DFT results

Formula, Space group, Case, Method, Volume [Å³/atom], observed
2H-WSe2, P63/mmc, -2% biaxial strain in the (0001) plane, rev-vdW-DF2, 20, unstrained WSe2 (P63/mmc): volume = 20.26 Å³/atom (diffraction)
rocksalt germanium monosulfide, Fm-3m, -, DFT (LDA), 18, GeS (Pnma): volume = 20.48 Å³/atom (diffraction)